Simulation summary

Q: What does rev-vdW-DF2 give for Ni3TeO6 (R3)?
A: The longitudinal velocity of sound is 6.56 km s⁻¹, the transverse sound velocity vt is 3.39 km s⁻¹ and the characteristic Debye temperature Θ is 516 K.

In the lab, GdPt (Pnma) shows a = 7.164, b = 4.458, c = 5.574 Å (diffraction, on the paper's own axes).
Q: What does vdW-DF2 give for GdPt (Pnma, orthorhombic)?
A: The lattice constant a is 7.489 Å, the lattice constant b is 4.582 Å and the unit cell dimension c is 5.864 Å.

Q: What does optB86b-vdW give for C14 YOs2 (P63/mmc)?
A: The atomic volume is 17.8 Å³/atom.

In experiments on Y3Sc2Al3O12 (Ia-3d), a = 12.271 Å (garnet).
Q: What does BEEF-vdW give for Y3Sc2Al3O12 (Ia-3d)?
A: The lattice constant a is 12.457 Å.

Q: What does vdW-DF3-opt2 give for MnSn₂ (manganese distannide) (I4/mcm, tetragonal) (remark: in its own antiferromagnetic order)?
A: The net spin moment is 0.00 μB/atom.

When CaH2 (Pnma) is measured, the formation enthalpy is -45.1 kcal/mol (orthorhombic, C29 type).
Task: estimate the PBE+D3 result for cotunnite-type calcium hydride.
Answer: heat of formation -0.65 eV per atom

As measured, GaN (P63mc) has a band gap of 3.39 eV (bulk).
Task: estimate the DFT-PBE result for wurtzite gallium nitride.
Answer: calculated minimum vertical gap between the valence and conduction bands 1.70 eV

Experimentally, CoAl (Pm-3m) has a = 2.86 Å.
Task: estimate the BEEF-vdW result for B2 cobalt aluminide (Pm3̄m, cubic).
Answer: lattice constant a 2.858 Å

As measured, SrCu2O2 (I41/amd) has a band gap of 3.3 eV.
Task: estimate the r2SCANh result for SrCu2O2 (I41/amd) (on the r2SCAN structure).
Answer: calculated energy gap 2.92 eV

Q: What does DFT-HSE06 give for α-copper(I) azide?
A: The electronic part of the relative permittivity (εel) is 3.03.

Measurements on SiP (Cmc21) find a band gap of 1.71 eV.
Q: What does rVV10 give for orthorhombic silicon phosphide?
A: The calculated minimum vertical gap between the valence and conduction bands is 1.31 eV.

Experimentally, Ba2TbNbO6 (I4/m) has a volume of 15.19 Å³/atom (diffraction).
Q: What does PBE0 give for Ba2TbNbO6 (I4/m)?
A: The atomic volume is 15.1 Å³/atom.

When Mn3B4 (Immm) is measured, the volume is 8.24 Å³/atom (diffraction).
Q: What does r2SCAN+D3 give for Mn₃B₄ (Immm, orthorhombic)?
A: The atomic volume is 8.0 Å³/atom.

As measured, CdSe (P63mc) has a band gap of 1.7 eV (bulk).
Task: estimate the BLYP result for wurtzite cadmium selenide.
Answer: calculated energy gap 0.32 eV

In the lab, ZnGeN2 (Pna21) shows a = 5.467, b = 6.446, c = 5.191 Å (powder XRD, on the paper's own axes).
Task: estimate the DFT-PBEsol result for orthorhombic ZnGeN2 (Pna21).
Answer: lattice constant a 5.446 Å, lattice constant b 6.409 Å and unit cell dimension c 5.187 Å

Q: What does r2SCAN0 give for cubic cobalt(II,III) oxide?
A: The C33 is 305 GPa, the C44 is 126 GPa and the C66 is 126 GPa.

Q: What does r2SCAN+rVV10 give for LiSn2As2 (R-3m)?
A: The cohesive energy is 3.24 eV per atom.

When PdS (P42/m) is measured, the optical gap is 1.6 eV (at an unstated temperature).
Task: estimate the DFT-HSE06 result for vysotskite (PdS) (P42/m).
Answer: calculated minimum vertical gap between the valence and conduction bands 1.11 eV

In experiments on ICl (P21/c), the volume is 35.72 Å³/atom (diffraction).
Q: What does PBE+D3 give for ICl (P21/c)?
A: The atomic volume is 34.2 Å³/atom.

Experiment gives Cs2AgInCl6 (Fm-3m) a = 10.469 Å (213 K, diffraction).
Q: What does DFT-r2SCAN give for elpasolite cesium silver indium chloride?
A: The lattice constant a is 10.511 Å.

Measurements on LuFeO3 (P63cm) find an ordered moment of 2.84 μB (for Fe, 6 K, neutron diffraction).
Task: estimate the B3LYP result for orthorhombic LuFeO3 (Pnma).
Answer: spin magnetic moment of Fe 3.92 μB

Task: estimate the vdW-DF2 result for LaVI₅O₁₆ (P2₁/c, monoclinic).
Answer: lattice constant a 7.750 Å, lattice constant b 18.650 Å, unit cell dimension c 12.889 Å and interaxial angle β 124.41 deg

Experimentally, CsPbI3 (Pnma) has a volume of 44.51 Å³/atom (295 K, diffraction).
Task: estimate the BLYP result for delta-cesium lead iodide (Pnma, orthorhombic).
Answer: atomic volume 53.9 Å³/atom

As measured, ZnSe (F-43m) has a C44 of 39.84 GPa (cubic, single crystal, 300 K, ultrasonic).
Q: What does BLYP give for zinc-blende ZnSe?
A: The C33 is 71.5 GPa, the C44 is 35.1 GPa and the C66 is 35.1 GPa.